GaCl3 in C2/m | r2SCAN+rVV10 | volume 28 Å³/atom; vs experiment: volume = 29.31 Å³/atom (diffraction)
tetragonal BaTiO3 in P4mm | vdW-DF-cx | volume 13 Å³/atom; vs experiment: volume = 12.86 Å³/atom (diffraction)